- LiCa2NiN2 (No. 115), double counting: following, bands: r2scan, kelvin: 600, wavelength: 5000: r2SCAN+DMFT at 600 K with no U on the anions paramagnet's gap in DMFT's optics 0.0 eV, reflectance at 5000 nm by DMFT 71 %, solar absorptance of a flat surface by DMFT 73 %
- Ni4In7SnO16 (P2/m), double counting: following, bands: r2scan, kelvin: 600, wavelength: 5000: r2SCAN+DMFT at 600 K with no U on the anions paramagnet's gap in DMFT's optics 0.0 eV, reflectance at 5000 nm by DMFT 91 %, absorption coefficient at 5000 nm by DMFT 23.1 per μm, weight of the conductivity under 0.5 eV by DMFT, as a share of the bands' 66 %, solar absorptance of a metal's flat surface by DMFT 79 %, daylight transmittance of a metal's 10 nm film by DMFT 92 %
- Fe3WO6 (No. 1), u: 10.0, double counting: following, bands: pbesol, kelvin: 600, wavelength: 633: PBEsol+DMFT at 600 K with U = 10 eV and no U on the anions paramagnet's gap in DMFT's optics 1.8 eV, reflectance at 633 nm by DMFT 19 %, absorption coefficient at 633 nm by DMFT 2.4 per μm, photon energy at which an insulator's absorption reaches 5 per μm by DMFT 2.2 eV, solar absorptance of an insulator's 200 nm film by DMFT 31 %
- Sc2FeCu (No. 225), double counting: fixed, bands: r2scan, kelvin: 600, wavelength: 5000: r2SCAN+DMFT at 600 K with a fixed double counting paramagnet's gap in DMFT's optics 0.0 eV, reflectance at 5000 nm by DMFT 93 %, absorption coefficient at 5000 nm by DMFT 38.6 per μm, weight of the conductivity under 0.5 eV by DMFT, as a share of the bands' 95 %, solar absorptance of a flat surface by DMFT 40 %, daylight transmittance of a metal's 10 nm film by DMFT 29 %
- MgHf3Co4Sb4 (No. 215), double counting: fixed, bands: r2scan, kelvin: 600, wavelength: 5000: r2SCAN+DMFT at 600 K with no U on the anions and a fixed double counting paramagnet's gap in DMFT's optics 0.0 eV, reflectance at 5000 nm by DMFT 85 %, absorption coefficient at 5000 nm by DMFT 22.6 per μm, weight of the conductivity under 0.5 eV by DMFT, as a share of the bands' 80 %, solar absorptance of a flat surface by DMFT 59 %, daylight transmittance of a metal's 10 nm film by DMFT 28 %
- Ca2Ti3N5 (No. 166), double counting: following, bands: r2scan, kelvin: 600, wavelength: 5000: r2SCAN+DMFT at 600 K with no U on the anions paramagnet's gap in DMFT's optics 0.0 eV, reflectance at 5000 nm by DMFT 80 %, absorption coefficient at 5000 nm by DMFT 24.4 per μm, weight of the conductivity under 0.5 eV by DMFT, as a share of the bands' 92 %, solar absorptance of a flat surface by DMFT 67 %, daylight transmittance of a metal's 10 nm film by DMFT 58 %
- rutile TaO2, double counting: following, kelvin: 600, wavelength: 633: r2SCAN+DMFT at 600 K with no U on the anions paramagnet's gap in DMFT's optics 0.0 eV, reflectance at 633 nm by DMFT 36 %, absorption coefficient at 633 nm by DMFT 28.2 per μm, weight of the conductivity under 0.5 eV by DMFT, as a share of the bands' 91 %, solar absorptance of a metal's flat surface by DMFT 55 %, daylight transmittance of a metal's 10 nm film by DMFT 86 %; vs experimental value: TaO2 (P42/mnm): band gap 0.3 eV (film, spectroscopic ellipsometry)
- Sr3Ti2TaO9 (No. 165), double counting: following, bands: r2scan, kelvin: 600, wavelength: 5000: r2SCAN+DMFT at 600 K with no U on the anions paramagnet's gap in DMFT's optics 0.0 eV, reflectance at 5000 nm by DMFT 93 %, absorption coefficient at 5000 nm by DMFT 25.5 per μm, weight of the conductivity under 0.5 eV by DMFT, as a share of the bands' 86 %, solar absorptance of a flat surface by DMFT 77 %, daylight transmittance of a metal's 10 nm film by DMFT 94 %
- Hf2FeCo (No. 225), double counting: fixed, bands: r2scan, kelvin: 600, wavelength: 5000: r2SCAN+DMFT at 600 K with a fixed double counting paramagnet's gap in DMFT's optics 0.0 eV, reflectance at 5000 nm by DMFT 90 %, absorption coefficient at 5000 nm by DMFT 36.0 per μm, weight of the conductivity under 0.5 eV by DMFT, as a share of the bands' 82 %, solar absorptance of a flat surface by DMFT 45 %, daylight transmittance of a metal's 10 nm film by DMFT 22 %